DFT (PBEsol) gives the tungsten nitride W2N (P63/mmc, #194) (+0.8% biaxial strain in the (0001) plane) a lowest Γ-point phonon frequency excluding acoustic modes (imaginary reported as negative) of 42.41 cm-1.

rVV10 predicts that GaSeF (P21/m) has a volume per atom of 21.1 Å³/atom.

HSE06 hybrid DFT gives bismite (Bi2O3) a calculated VBM–CBM gap of 3.20 eV. Measurements on Bi2O3 (P21/c) find a band gap of 2.8 eV (approximate).

rev-vdW-DF2 gives cubic diamond (C) a volume per atom of 5.7 Å³/atom. Measurements on it find a volume of 5.67 Å³/atom (diffraction).